Simulation summary

With SCAN, we obtain for Co6Ni2Si3Ge [Pm] a net magnetic moment μ of 0.38 μB per atom.

With PBEsol+D3, we obtain for K2Zn6O7 [P42/mnm] a heat of formation of -1.56 eV per atom.

With DFT (PBEsol), we obtain for the (110) surface of B2 CoFe [Pm-3m] (5.9 Å film) a mean nearest-neighbor separation of 2.388 Å, a z_max − z_min of the slab's atomic positions of 3.982 Å and a minimum distance between any two atoms of 2.350 Å.

Calculations on IrNiGaBi [Pmn21] with DFT-LDA yield a N(E) within ~0.2 eV of EF of 0.506 states/eV per atom.

Calculations on an ultrathin sheet of CdI2-type GeI2 [P-3m1] (3-layer-thick film) with DFT (PBE) yield an IP of 5.76 eV.

With MACE-MPA-0 (machine-learned potential), we obtain for a neutral V_{Sc} center (site 1 of 2) in Y2Sc3InN6 [C2/m] (24-atom simulation cell, with respect to the elemental phases) a defect formation enthalpy ΔHf of 8.12 eV.

With DFT (PBEsol), we obtain for a neutral Sb vacancy in La2Sb [I4/mmm] (30-atom cell, Sb-rich) a defect formation enthalpy ΔHf of 4.26 eV.

Calculations on Th2Al [I4/mcm] with r2SCAN meta-GGA yield a heat of formation of -0.27 eV per atom.

With r2SCAN meta-GGA, we obtain for a Sn_{In} center (site 3 of 3) in a sheet of In3GaSe4 (with 16.7% tin) (remark: doubtful) an E_vac − EF of 4.15 eV.

With MEAM (force field), we obtain for FeCoNi2 [Pmm2] a Hill-averaged shear modulus GH of 79.39 GPa, a Young's modulus (Voigt–Reuss–Hill average) of 209.9 GPa, a ν_VRH of 0.322, a longitudinal acoustic velocity (polycrystalline average) of 5.947 km/s, a polycrystalline transverse sound velocity of 3.046 km/s and a Debye temperature from elastic constants of 453.2 K.

With DFT (PBE), we obtain for Pd3Au [Fm-3m] (remark: doubtful) a N(E) within ~0.4 eV of EF of 1.036 states/eV per atom.

Calculations on SiGe3O8 [Immm] with HSE06 hybrid DFT yield a calculated maximum gap around the Fermi energy of 4.270 eV and a calculated ε(lowest unoccupied) − ε(highest occupied) of 4.270 eV.

With PET-OMat-S (machine-learned potential), we obtain for TiCrP(10-10) [P-62m] (slab thickness = 22.0 Å) a surface formation energy of 2.36 J/m².

Calculations on Co3NiSi8 [Pm-3m] with DFT (PBE) yield a heat of formation of -0.46 eV per atom.

In experiments on Li2AgSn (F-43m), a = 6.552 Å (Li2EX series). With DFT (PBE), we obtain for Li2AgSn [F-43m] an a-axis length of 6.590 Å.

When GeBiSbTe4 (trigonal, R-3m) is measured, the band gap is 0.2 eV. With optB88-vdW, we obtain for GeBiSbTe4 [C2/m] a calculated maximum gap around the Fermi energy of 0.425 eV and a calculated ε(lowest unoccupied) − ε(highest occupied) of 0.425 eV.

Calculations on GeSiO4 [P21] with HSE06@PBE yield a calculated band gap of 6.46 eV.

Calculations on a thin film exposing the (001) face of SnBi (thickness ≈ 10 Å, Ga substituted for the outermost Sn) with PBE+D3(BJ) yield a N(E) within ~0.2 eV of EF of 0.484 states/eV per atom.

Calculations on the (100) surface of Cd2ZnS2Se [I-4m2] (6.1 Å film) with DFT (PBEsol) yield an IP of 5.60 eV.

Calculations on an ultrathin sheet of ScBiSb2Te6 [Cm] (3-layer-thick film) with HSE06 hybrid DFT (remark: doubtful) yield an E_vac − E_CBM of 5.54 eV.

Calculations on Ir2Ni [P-3m1] with DFT (PBE) yield an average volume per atom of 13.5 Å3/atom.

Calculations on Hf2ZrCN2 [Pm] with DFT (PBEsol) yield a N–neighbour distance averaged over the 6 closest atoms of 2.279 Å and a C–neighbour distance averaged over the 6 closest atoms of 2.271 Å.

Calculations on a thin film exposing the (110) face of Au (thickness ≈ 9 Å, Ni substituted for the outermost Au) with DFT (PBEsol) yield a net magnetic moment μ of 0.20 μB per atom.

Calculations on AlVC2(11-20) [R3m] (slab thickness = 8.1 Å) with PET-MAD-S 1.6+D3(BJ) (machine-learned potential) yield a surface formation energy of 2.31 J/m².